* K2In2AsP (space group P-1): r2SCAN+D3(BJ) volume 29.4 Å³/atom
* monoclinic As$_{5}$Ga$_{6}$Sb (space group No. 8): r2SCAN volume 24.0 Å³/atom
* tetragonal BaPdZnSb$_{2}$ (barium palladium zinc antimonide) (space group No. 129): PBEsol volume 24.4 Å³/atom
* triclinic BaSb (barium antimonide) (space group No. 2): PBEsol volume 38.1 Å³/atom
* tetragonal WMn$_{2}$Ga intermetallic (space group No. 123): r2SCAN (remark: doubtful) volume 14.3 Å³/atom
* tetragonal SbSiV (space group No. 129): r2SCAN+rVV10 volume 16.2 Å³/atom
* Zn2Sn2PBi3 (space group C2): PBEsol volume 30.6 Å³/atom
* trigonal MgLaCuP$_{2}$ (magnesium lanthanum copper phosphide) (space group No. 156): PBEsol volume 20.0 Å³/atom
* monoclinic In$_{4}$S$_{2}$Se$_{3}$Te (space group No. 6): HSE06+D3 volume 27.0 Å³/atom
* triclinic Sr$_{7}$CaNi$_{4}$ intermetallic (space group No. 1): r2SCAN volume 36.3 Å³/atom
* tetragonal As$_{4}$BeMgPbSn (space group No. 82): PBE0 volume 25.2 Å³/atom
* tetragonal AgCd$_{2}$AlS$_{4}$ (silver cadmium aluminum sulfide) (space group No. 121): PET-MAD-S 1.6 (machine-learned potential) volume 23.2 Å³/atom
* Ni8InAu3Zn4 (space group Immm): r2SCAN volume 13.0 Å³/atom
* trigonal Na$_{2}$ThP$_{2}$ (sodium thorium phosphide) (space group No. 164): r2SCAN volume 24.6 Å³/atom
* tetragonal Ba$_{2}$Hf$_{3}$O$_{12}$Pb$_{2}$Zr (space group No. 115): PBEsol volume 14.2 Å³/atom
* tetragonal ScPt$_{2}$Zn intermetallic (space group No. 123): vdW-DF volume 17.0 Å³/atom
* monoclinic F$_{9}$H$_{3}$La$_{4}$ (space group No. 8): r2SCAN volume 13.5 Å³/atom
* rock-salt CeN: optPBE-vdW volume 16.3 Å³/atom; vs experimental value: volume 15.73 Å³/atom (diffraction)
* cubic Zr$_{4}$Cu$_{3}$AuIn$_{4}$ intermetallic (space group No. 215): PBEsol volume 20.0 Å³/atom
* triclinic Mo$_{2}$S$_{3}$Se (space group No. 1): PET-OMat-S+D3(BJ) (machine-learned potential) volume 17.9 Å³/atom
* monoclinic NiPt$_{3}$Si$_{4}$ (nickel platinum silicide) (space group No. 6): PBEsol volume 14.1 Å³/atom
* tetragonal CoPt$_{2}$Cu intermetallic (space group No. 123): PET-OMat-S (machine-learned potential) volume 13.7 Å³/atom
* orthorhombic Sc$_{2}$InN$_{3}$ (scandium indium nitride) (space group No. 63): PET-OMAD-S+D3(BJ) (machine-learned potential) volume 11.4 Å³/atom
* tetragonal Y$_{5}$NiAu$_{4}$ intermetallic (space group No. 123): PBEsol volume 21.7 Å³/atom